Calculated properties

Al4HfZrC5 [R3m, #160], (0001)-plane biaxial strain: -0.75% by r2SCAN -> cell parameter a 3.303 Å, unit-cell parameter c 41.01 Å, density 5.628 g/cm3, mean nearest-neighbour (NN) spacing 2.075 Å, min. Hf–1NN distance 2.321 Å, longest center-to-vertex distance in the Hf coordination polyhedron 2.351 Å
B2 rubidium iodide, (001)-plane biaxial strain: +2% by PBE -> strain energy 3.510 meV per atom, mean biaxial stress (tension positive) 0.584 GPa
delafossite CuInO2 [R-3m], -3% uniaxial strain along [0001] by HSE06 -> calculated minimum direct energy gap 2.570 eV
Ge3P4 [P31c] by PBEsol (remark: doubtful: the gap is so narrow that the bands may be crossed or inverted) -> calculated bandgap energy 0.13 eV
Re2CoSi [F-43m, #216], cell parameters taken from Mn2CoSi by WC -> DOS within ~0.2 eV of E_F 0.818 states/eV per atom, ⟨v_F⟩ 2.619 10⁵ m/s, spin polarization around the Fermi energy -21.34 %, maximum spin magnetic moment on a single atom 0.931 μ_B
AlN (aluminium nitride) [P63/mmc, #194] by rev-vdW-DF2 -> atomic volume 15.5 Å³/atom; vs expt.: AlN (P63mc): volume 10.43 Å³/atom (diffraction)
Mg5CdO6 [P2/m, #10] by MACE-MPA-0 (machine-learned potential) -> enthalpy of formation -2.51 eV/atom
Lu2MnCrC4 [Pmmn, #59] by PBE -> atomic volume 11.3 Å³/atom
AlCu [P4/mmm, #123], (110)-plane biaxial strain: +1% by PET-OMAD-S (machine-learned potential) (remark: doubtful: it relaxed to a cell whose proportions differ from the given one's by over 8%) -> strain energy 1.769 meV per atom, mean biaxial stress (tension positive) 2.222 GPa
Pb2STe [Pmm2], +3% biaxial strain in the (100) plane by PBEsol -> atomic volume 31.8 Å³/atom
GeSe (germanium(II) selenide), 2D slab by HSE06 -> calculated minimum direct energy gap 1.549 eV
B2 NiAl [Pm-3m], -0.8% biaxial strain in the (111) plane by LDA -> DOS within ~0.2 eV of E_F 0.389 states/eV per atom, ⟨v_F⟩ 7.664 10⁵ m/s, strain energy 1.978 meV per atom, mean biaxial stress (tension positive) -3.344 GPa
CaIn2Se4 [I-4, #82] by PET-MAD-S 1.6+D3(BJ) (machine-learned potential) -> enthalpy of formation -1.09 eV/atom
In2AlAs3 [P3m1, #156] by PET-OMat-S (machine-learned potential) -> atomic volume 27.5 Å³/atom
ordered In0.5Al1.5O3 [R3, #146] by HSE06@PBE -> calculated bandgap energy 5.17 eV
Pb2ZnSeTe2 [P3m1, #156], pressurized to 1.5 GPa by PET-OMat-S (machine-learned potential) -> atomic volume 29.1 Å³/atom